Simulation summary

Q: What does PBEsol give for Ag2HgSiSe2Te2 (Fmm2, No. 42)?
A: The near-Fermi-level density of states (DOS, window half-width ≈ 0.4 eV) is 0.139 states/eV per atom.

Task: estimate the HSE06+D3(BJ) result for 1T-PtSe2 (P-3m1) (+0.5% uniaxial strain along [11-20]).
Answer: near-Fermi-level density of states (DOS, window half-width ≈ 0.2 eV) 0.075 states/eV per atom

Task: estimate the AM05 result for NaRhBr6 (R-3, No. 148) (remark: doubtful: the cells may be in different spin or electronic states, so their differences needn't come from the stated change).
Answer: near-Fermi-level density of states (DOS, window half-width ≈ 0.2 eV) 0.955 states/eV per atom

Q: What does HSE12s give for Cd6ZrO8 (Fm-3m) (at 2 GPa)?
A: The calculated VBM–CBM gap is 1.90 eV.

Task: estimate the optB88-vdW result for Sc2AgGa2 (P4/mbm, No. 127).
Answer: calculated VBM–CBM gap 0.00 eV

Q: What does HSE06 give for HgBe4SSe4 (R3m, No. 160)?
A: The theoretical density is 5.238 g/cm^3, the average nearest-neighbor distance is 2.224 angstrom, the unit cell dimension a is 3.706 angstrom, the lattice constant c is 46.75 angstrom and the average distance from the Be site to its 4 nearest neighbors is 2.234 angstrom.

Q: What does SevenNet-0 (machine-learned potential) give for CuCNO (P63mc, No. 186)?
A: The ΔEf is -0.19 eV atom⁻¹.

Task: estimate the PBEsol result for CrFe4Rh (F-43m) (remark: doubtful).
Answer: ΔEf 0.03 eV atom⁻¹

Measurements on PtS2 (P-3m1) find a band gap of 0.7 eV (powder, quoted from Hulliger).
Task: estimate the CAM-B3LYP result for 1T-platinum(IV) sulfide (P-3m1, No. 164).
Answer: calculated VBM–CBM gap 3.47 eV

Q: What does rVV10 give for CAsF5N2OTe2 (P21/c, No. 14)?
A: The volume per atom is 16.1 A^3/atom.

Task: estimate the LDA result for Te2AsPCl2 (Cm, No. 8).
Answer: CBM effective mass 0.28 m0

Task: estimate the BLYP result for Sr2CaSnO (P4/mmm, No. 123).
Answer: wavenumber of the lowest-lying optical phonon at the Brillouin zone centre (negative if imaginary) 69.55 cm-1